Calculated properties

[PET-OMAD-S (machine-learned potential)] WC-type NbN: bulk modulus K = 296 GPa; vs observed: NbN (hexagonal epsilon-NbN, P63/mmc): bulk modulus 360 GPa (powder, synchrotron XRD in diamond-anvil cell)
[GGA-PBEsol] HfZrVSe6 [P3m1]: ρ = 6.604 g cm⁻³, avg. NN distance rNN = 2.675 Å, cell parameter a = 4.158 Å, lattice constant c = 13.34 Å, d_avg (Se site to first-shell neighbours) = 3.065 Å
[rev-vdW-DF2] PbWS₂Se₂ [P2/m, no. 10], +0.8% strain applied along the [001] axis: average volume per atom = 23 Å³ per atom
[SevenNet-0 (machine-learned potential)] LaAlO₃ [Imma, no. 74]: bulk modulus K = 176 GPa; vs observed: LaAlO3 (rhombohedral perovskite, R-3c): bulk modulus 177 GPa (XRD)
[PET-OMAD-S (machine-learned potential)] SrMg₂ [Fd3̄m, no. 227]: energy difference ΔE with respect to the P63/mmc phase = 4.71 meV/atom
[GGA-PBE] NbPt3S6Se2 [P2/m] (remark: doubtful): density of electronic states g(E) within roughly 0.4 eV on either side of the Fermi level = 0.355 states/eV per atom
[AM05] InAuSb₂ [C2/m, no. 12]: density of electronic states g(E) within roughly 0.2 eV on either side of the Fermi level = 0.454 states/eV per atom
[PET-OMat-S (machine-learned potential)] GeSn₅ [P3m1, no. 156]: average volume per atom = 35 Å³ per atom
[PET-MAD-S 1.6 (machine-learned potential)] Zr4GeBi7 [Pm]: E_f = -0.4 eV atom⁻¹
[PBE+D3(BJ)] HfCl₃ [P6₃/mcm, no. 193], at 1.5 GPa (remark: doubtful): density of electronic states g(E) within roughly 0.2 eV on either side of the Fermi level = 0.354 states/eV per atom
[MACE-MPA-0 (machine-learned potential)] La2YLuO6 [P3m1]: E_f = -3.6 eV atom⁻¹
[vdW-DF-cx] IrRh [P4/mmm, no. 123], -2.25% (001) biaxial strain: density of electronic states g(E) within roughly 0.2 eV on either side of the Fermi level = 1.072 states/eV per atom, average vF = 6.272 10⁵ m/s, total energy per atom referenced to zero strain = 29.09 meV/atom, mean in-plane stress σ∥ (positive = tensile) = -15.34 GPa